First-principles data

LDA predicts that Cd3SSeTe [Imm2] has a harmonic mean of the directional hole effective masses of 0.120 mₑ, a Hill-averaged shear modulus G$_H$ of 16.17 GPa, an isotropic Young's modulus in the Voigt–Reuss–Hill (VRH) scheme of 44.14 GPa, a ν$_H$ of 0.365 and a longitudinal wave velocity of the polycrystalline aggregate of 3.675 km/s. PBEsol gives RbCdCl$_3$ (rubidium cadmium chloride) [P6$_3$/mmc, no. 194] (+0.75% biaxial strain in the (10-10) plane) a volume per atom of 28.6 Å³/atom. As measured, unstrained RbCdCl3 (Pnma) has a volume of 26.90 Å³/atom (diffraction). PET-MAD-S 1.6 (machine-learned potential) predicts that Li$_2$Ga [Cmcm, no. 63] (+2% uniaxial strain along [010], other dimensions held) (remark: without LO-TO splitting) has a top zone-centre optical mode of 404 cm⁻¹. HSE06 gives CaMgSn [P6$_3$mc, no. 186] (remark: doubtful: it includes the strain energy of another functional's geometry) an E$_{form}$ of -0.56 eV/atom. PBEsol predicts that Mg2Au3Sb [P-3m1] has a volume per atom of 19.0 Å³/atom. PBEsol predicts that Sr$_2$SnO$_2$Se$_2$ [C2/m, no. 12] has an E$_{form}$ of -1.92 eV/atom. SevenNet-0 (machine-learned potential) gives ZrPt$_2$Cu [I4/mmm, no. 139] an E$_{form}$ of -0.80 eV/atom. HISS gives Zn2Sn2As3Sb [C2] (-1.6% biaxial strain in the (001) plane) a calculated E$_g$ (direct) of 0.926 eV, a strain energy of 5.052 meV/atom and a ⟨σ$_∥$⟩ (tension positive) of -1.935 GPa. PBEsol predicts that AuNi [Pm-3m] has a DOS within ~0.2 eV of E$_F$ of 1.284 states/eV per atom and an avg. Fermi velocity v$_F$ of 2.679 10⁵ m/s. r²SCAN+D3(BJ)-ATM predicts that KCuO [Cmcm] (remark: doubtful) has a harmonic mean of the directional hole effective masses of 0.739 mₑ. HSE06 predicts that pyrite-type magnesium peroxide (-3% biaxial strain in the (001) plane) has a calculated E$_g$ (direct) of 6.372 eV. In the lab, MgO2 (Pa-3) shows an optical gap of 4.41 eV (nanostructure, UV-Vis absorption). BEEF-vdW gives VGe [P2$_1$3, no. 198] a calculated bandgap of 0.00 eV. r2SCAN gives MgLaNi$_2$Ge$_2$ [P$\bar{3}$m1, no. 164] an E$_{form}$ of -0.61 eV/atom. r2SCAN gives AgRhCo$_4$Al$_6$ [I4/mmm, no. 139] a volume per atom of 12.4 Å³/atom. DD-r²SCANH predicts that Lu$_2$Si$_2$O$_7$ (lutetium pyrosilicate) [C2/m, no. 12] has a calculated bandgap of 8.26 eV. As measured, Lu2Si2O7 (C2/m) has an optical gap of 7.15 eV (10 K, exciton peak in synchrotron VUV luminescence excitation). PBEsol predicts that K$_2$BaSnI$_6$ [R3, no. 146] (+1.6% uniaxial strain along [11-20], other dimensions held) has a lowest q = 0 optical phonon frequency ν$_{opt}$ (minus sign if imaginary) of 27.01 cm⁻¹. PBEsol predicts that CuGa$_2$AsSe$_2$ [I$\bar{4}$m2, no. 119] has an elastic modulus C$_{44}$ of 43.97 GPa, a ν$_H$ of 0.294, a longitudinal wave velocity of the polycrystalline aggregate of 4.551 km/s, a transverse sound velocity v$_t$ of the polycrystalline aggregate of 2.458 km/s and a Debye temperature Θ$_D$ from the average sound velocity of 291.9 K. rev-vdW-DF2 gives cubic antiperovskite Ca$_3$SnO (-4.5% uniaxial strain along [111]) a volume per atom of 21.7 Å³/atom. In experiments on unstrained Ca3SnO (Pm-3m), the volume is 22.59 Å³/atom (diffraction). PET-OMAD-S (machine-learned potential) gives BaPtWO$_6$ [P312, no. 149] a Hill-averaged shear modulus G$_H$ of 32.42 GPa, an isotropic Young's modulus in the Voigt–Reuss–Hill (VRH) scheme of 86.91 GPa, an elastic modulus C$_{11}$ of 161.5 GPa, an elastic modulus C$_{12}$ of 88.41 GPa, an elastic modulus C$_{13}$ of 63.33 GPa and an elastic modulus C$_{33}$ of 101.3 GPa. PBEsol gives ZrNbAlC [P-6m2] a calculated bandgap of 0.00 eV. HSE06 predicts that KScIn$_2$Br$_6$ [R3, no. 146] has a lowest q = 0 optical phonon frequency ν$_{opt}$ (minus sign if imaginary) of 34.68 cm⁻¹. HSE06 predicts that Y$_2$AlN$_3$ [Immm, no. 71] has a calculated bandgap of 1.63 eV. HSE06 predicts that Cu$_2$Ga$_2$SeTe$_3$ [C2, no. 5] (-2.4% biaxial strain in the (001) plane) has a calculated E$_g$ (direct) of 1.361 eV, a strain energy of 8.970 meV/atom and a ⟨σ$_∥$⟩ (tension positive) of -2.337 GPa. PBEsol predicts that La$_4$S$_2$TeSeH$_4$ [C2/m, no. 12] (+0.75% biaxial strain in the (010) plane) has a strain energy of 1.031 meV/atom and a ⟨σ$_∥$⟩ (tension positive) of 1.156 GPa.